We ran PBE+D4 on rock salt NaBr (at 2 GPa) and found that its hole mass (harmonic mean over directions) is 0.920 m_e. When cubic MgSe₂ in #205 (on the lattice of MgTe2) is calculated with GGA-PBEsol (remark: doubtful), the hole mass (harmonic mean over directions) is 0.891 m_e. We ran LDA+U on MgGeO2 in R-3m and found that its hole mass (harmonic mean over directions) is 0.515 m_e. We ran PBE+rVV10L on cassiterite (SnO₂) (-2.4% biaxial strain in the (001) plane, other dimensions held) and found that its hole mass (harmonic mean over directions) is 1.335 m_e. When half-Heusler ZrNiSn is calculated with GGA-PBEsol, the hole mass (harmonic mean over directions) is 0.620 m_e, the shear modulus (Hill average) is 79.76 GPa, the Young's modulus (Hill average) is 199.9 GPa, the elastic constant C11 is 258.4 GPa, the elastic constant C12 is 72.95 GPa and the elastic constant C44 is 72.11 GPa. Experimentally, it has a shear modulus of 75.1 GPa (half-Heusler, isotropic polycrystal, printed as c44, RUS) and a Young's modulus of 187.7 GPa (half-Heusler, polycrystal, RUS). When cubic BN (+2% biaxial strain in the (111) plane) is calculated with GGA-PBEsol, the hole mass (harmonic mean over directions) is 0.563 m_e, the shear modulus (Hill average) is 362.2 GPa, the Young's modulus (Hill average) is 799.2 GPa, the energy relative to the unstrained cell is 14.62 meV/atom and the mean in-plane stress, positive in tension is 19.35 GPa. When unstrained BN (cubic, F-43m) is measured, the shear modulus is 405 GPa (polycrystal, 298 K) and the Young's modulus is 850 GPa (ceramic, 298 K). When tetragonal Li₂InGaTe₄ in #82 is calculated with GGA-PBEsol, the hole mass (harmonic mean over directions) is 0.360 m_e, the shear modulus (Hill average) is 11.28 GPa, the Young's modulus (Hill average) is 29.80 GPa, the highest zone-centre vibration of the computed cell is 333.7 cm⁻¹, the energy of mixing from LiGaTe2 and LiInTe2 in the I-42d structure is 1.195 meV/atom and the Poisson's ratio (Hill average) is 0.321. We ran WC on Al3AsSb2 in P3m1 (+3% uniaxial strain along [0001], other dimensions held) (remark: doubtful: the gap is so narrow that the bands may be inverted) and found that its hole mass (harmonic mean over directions) is 0.158 m_e. When antifluorite Li₂Se in #225 (at 3 GPa) is calculated with GGA-PBE, the hole mass (harmonic mean over directions) is 0.550 m_e. We ran SCC-DFTB (tight binding) on C in Fd-3m (+1.6% biaxial strain in the (001) plane, other dimensions held) and found that its hole mass (harmonic mean over directions) is 0.431 m_e, its energy relative to the unstrained cell is 11.84 meV/atom and its mean in-plane stress, positive in tension is 20.29 GPa. When C (diamond, Fd-3m) is measured, the hole mass is 1.1 m_e (single crystal, effective mass from Hall data, natural p-type, Hall measurements). When sphalerite (ZnS) (+0.8% biaxial strain in the (001) plane) is calculated with GGA-PBEsol, the hole mass (harmonic mean over directions) is 0.352 m_e, the shear modulus (Hill average) is 34.53 GPa, the Young's modulus (Hill average) is 90.23 GPa, the energy relative to the unstrained cell is 0.425 meV/atom and the Poisson's ratio (Hill average) is 0.307. As measured, unstrained ZnS (F-43m) has a shear modulus of 30.9 GPa (isotropic average of measured elastic constants) and a Young's modulus of 74.5 GPa (Cleartran). As measured, unstrained ZnS (sphalerite, F-43m) has a Poisson's ratio of 0.31. As measured, unstrained ZnS (zincblende, F-43m) has a hole mass of 0.59 m_e (300 K). When rock-salt MgS in Fm-3m (at 15 GPa) is calculated with revTPSS, the hole mass (harmonic mean over directions) is 0.496 m_e. When ScGaAlN3 in P3m1 is calculated with r2SCAN+rVV10, the hole mass (harmonic mean over directions) is 0.698 m_e. We ran r²SCAN on cubic NaSbF₆ in #225 (at 1.5 GPa) (remark: doubtful) and found that its hole mass (harmonic mean over directions) is 4.349 m_e. We ran BLYP on tetragonal TiSiC₂ in #115 (+1% biaxial strain in the (110) plane) and found that its hole mass (harmonic mean over directions) is 1.263 m_e, its energy relative to the unstrained cell is 1.511 meV/atom and its mean in-plane stress, positive in tension is 2.015 GPa. When cubic BAs in #216 (-1.5% biaxial strain in the (001) plane) is calculated with PBE+D3(BJ), the hole mass (harmonic mean over directions) is 0.234 m_e, the energy relative to the unstrained cell is 6.091 meV/atom and the mean in-plane stress, positive in tension is -4.898 GPa.